DFT results

6H-SiC (P63mc) by GFN1-xTB (tight binding) => elastic constant C44 116.3 GPa [experimental value: C44 = 168 GPa (6H, single crystal, 298 K, mixed polytype specimen, predominantly 6H)]
MoW3O8, sheet by LAK => electron band mass 0.42 m0
In6GaAlN8 (P3m1), +1.5% biaxial strain in the (0001) plane by DFT (LDA) => average volume per atom 14.1 Å³/atom
trigonal LaYO₃ (lanthanum yttriate) (P3̄m1) by MACE-MPA-0+D3(BJ) (machine-learned potential) => E_form -3.69 eV/atom
PdCoOS (R3m), -1.2% uniaxial strain along [0001] by DFT-PBEsol (remark: doubtful) => density of states N(E) averaged over approximately E_F ± 0.2 eV 0.365 states/eV per atom
orthorhombic lanthanum orthotantalate, -1.5% biaxial strain parallel to (001) by PET-MAD-S 1.6 (machine-learned potential) => average volume per atom 13.4 Å³/atom [experimental value: unstrained LaTaO4 (Cmc21): volume = 13.63 Å³/atom (diffraction)]
hexagonal Fe₃N (triiron nitride) (P6₃22) by DFT-PBE (remark: doubtful) => E_form -0.03 eV/atom
FeGa3 (P42/mnm) by DFT-r2SCAN => harmonic mean of the directional hole effective masses 1.452 m0
hexagonal LaAg₂ (P6/mmm) by DFT-r2SCAN => density 7.944 g cm⁻³, mean nearest-neighbour distance 2.959 Å, a-axis lattice constant 4.799 Å, lattice parameter c 3.717 Å, average of the 3 shortest interatomic distances from the Ag site 2.771 Å
orthorhombic WRe (Cmmm), -2% biaxial strain parallel to (100) by DFT-PBEsol => a-axis lattice constant 3.191 Å, b-axis lattice constant 4.347 Å, lattice parameter c 4.307 Å, density 20.57 g cm⁻³, mean nearest-neighbour distance 2.680 Å, minimum distance from W to its nearest neighbors 2.680 Å
alpha-germanium monotelluride (R3m), (101̄0) plane strained biaxially by -2.4%, remaining dimensions unchanged by PW91+SOC => computed energy gap 0.00 eV [experimental value: unstrained GeTe (R3m): optical gap = 0.8 eV (crystalline, approximate absorption edge, probably Burstein-shifted above the true gap)]
Co5Ag6Cu (P3m1) by DFT-PBE => a-axis lattice constant 2.744 Å, lattice parameter c 26.89 Å, density 9.520 g cm⁻³, mean nearest-neighbour distance 2.627 Å
V2O5 (I4/mmm), on the lattice of Ta2O5 by DFT-PBE => magnetic moment 0.00 Bohr magnetons per atom
orthorhombic Tl₈SeS₄Te₃ (Cmm2) by PET-OMat-S (machine-learned potential) => E_form -0.21 eV/atom
Zr5TiN6 (Pmmm) by DFT-r2SCAN => density of states N(E) averaged over approximately E_F ± 0.4 eV 0.337 states/eV per atom
monoclinic In₃GaP₃Sb (Pm), +1% [010] uniaxial strain by DFT-PBEsol => longest P–neighbour distance in the first coordination sphere 2.645 Å, strain averaged over the two transverse directions -0.263 %
cubic Ba₂ZrTiO₆ (Fm3̄m) by PBE0+D3(BJ) => computed lowest direct bandgap 4.671 eV
orthorhombic MoHfO₄ (Cmmm), pressure: 8 GPa by DFT-PBEsol => density of states N(E) averaged over approximately E_F ± 0.2 eV 0.321 states/eV per atom, spin polarization around the Fermi energy 96.87 %, maximum site-projected spin moment 1.043 Bohr magnetons
rhombohedral Cd₂GeSiO₆ (R3), +0.8% [0001] uniaxial strain by DFT-r2SCAN => lowest zone-center optical phonon frequency (negative if imaginary) 115.7 cm-1, orientationally averaged electronic relative permittivity ε_r,∞ 4.003, directionally averaged long-wavelength refractive index 2.001, birefringence (n_e − n_o) 0.060
tetragonal BaMn₂As₂ (barium manganese arsenide) (I4/mmm) by DFT-r2SCAN => maximum site-projected spin moment 3.635 Bohr magnetons [experimental value: ordered moment = 3.9 μB (ThCr2Si2 type, for Mn)]
rhombohedral MoSn₃S₈ (R3̄m) by DFT-PBE (remark: not the ground state) => density of states N(E) averaged over approximately E_F ± 0.4 eV 0.365 states/eV per atom, spin polarization around the Fermi energy 38.21 %
cubic AgCu₂Bi (F4̄3m) by DFT-r2SCAN => density of states N(E) averaged over approximately E_F ± 0.2 eV 0.331 states/eV per atom, average band velocity magnitude at E_F 7.581 10⁵ m/s
Eu3Al2Ge4O14 (P321) by PBE+U => E_form -2.78 eV/atom
wurtzite tin monocarbide, (0001) plane strained biaxially by +1.5%, remaining dimensions unchanged by GLLB-SC => harmonic mean of the directional hole effective masses 0.168 m0
Heusler Co₂MnGa (Fm3̄m) by TPSS => density of states N(E) averaged over approximately E_F ± 0.2 eV 0.535 states/eV per atom, average band velocity magnitude at E_F 2.144 10⁵ m/s, spin polarization around the Fermi energy 71.62 %, maximum site-projected spin moment 2.654 Bohr magnetons [experimental value: ordered moment = 3 μB (L21, for Mn)]
β-gallium monosulfide, -2.25% biaxial strain parallel to (0001) by DFT (LDA) (remark: without LO-TO splitting) => highest phonon wavenumber at q = 0 (without LO–TO splitting) 384 cm-1 [experimental value: unstrained GaS (hexagonal layered, P63/mmc): highest zone-centre phonon = 360 cm⁻¹ (300 K, Raman spectroscopy)]
orthorhombic PbZrO₃ (lead zirconium oxide) (Pnma), +3% [010] uniaxial strain by DFT-PBE => computed lowest direct bandgap 2.694 eV
Mg8S7Se (P3m1), -0.5% uniaxial strain along [1-100] by SevenNet-l3i5 (machine-learned potential) => average volume per atom 23.5 Å³/atom
trigonal CrMnP₂ (P3̄m1) by PET-OMat-S (machine-learned potential) => E_form -0.50 eV/atom
orthorhombic Co₃NiSi₈ (Pmmm) by revPBE => computed energy gap 0.00 eV
rhombohedral Ga₃AlP₃As (R3m), (112̄0) plane strained biaxially by -4.5%, remaining dimensions unchanged by DFT-PBEsol => mean nearest-neighbour distance 2.288 Å, minimum distance from As to its nearest neighbors 2.336 Å, longest As–neighbour distance in the first coordination sphere 2.361 Å
Cs2SrV4O12 (P4/mmm) by PBE+U => computed lowest direct bandgap 2.743 eV